* NiCo₂Ta (space group P4/mmm): DFT (r2SCAN) highest magnetic moment on any atom 0.64 μB, J_s 0.22 T, magnitude of the spin polarisation P at the Fermi energy 85 %, min(E_non-FM) − E_FM 64 meV per magnetic atom
* Ti₂Sr₂As₂H₃ (space group I4/mmm): r²SCAN+rVV10 mass per unit volume 4.62 g/cm³, E_coh 3.96 eV atom⁻¹, density of states at the Fermi level 0.233 per eV per atom
* Sn₃Cu₃Hf₃Sb (space group R3c): DFT (r2SCAN) cell volume per atom 19.2 Å^3/atom
* cubic thorium dioxide: r²SCAN+rVV10 mass per unit volume 10.05 g/cm³, E_coh 8.27 eV atom⁻¹; vs expt.: density 10 g/cm³ (face-centered cubic, 298 K, x-ray), cohesive energy 8.022 eV per atom (heats of formation)
* negatively charged NV defect in diamond subjected to a strain ε = (−1%, −1%, +0.5%): VASP (PBE) D value 3162 MHz, anisotropic component b of the hyperfine interaction with ¹³C at C1 26.6 MHz
* SnZrLa (space group P4/nmm): DFT (PBE) cell volume per atom 29.2 Å^3/atom
* Ta₃S₂ (space group P2₁): DFT (r2SCAN) heat of formation -0.85 eV atom⁻¹
* RhTeCl (space group C2/m): r²SCAN+rVV10 mass per unit volume 6.33 g/cm³, E_compound − E_competing phases -39 meV atom⁻¹, E_coh 3.92 eV atom⁻¹
* NbOCl₂F (space group P4̄2₁m): r²SCAN+rVV10 total magnetic moment per atom 0.00 Bohr magnetons per atom
* In₂CaSe₄ (space group I4̄): HSE06+D3 cell volume per atom 27.0 Å^3/atom
* orthorhombic perovskite barium cerate (space group Pnma): r²SCAN+U calculated lowest direct bandgap 2.70 eV; vs expt.: band gap 4.1 eV (optical absorption)
* CuMgP (space group Pnma): DFT (r2SCAN) mass per unit volume 4.48 g/cm³, E_compound − E_competing phases -13 meV atom⁻¹, E_coh 3.51 eV atom⁻¹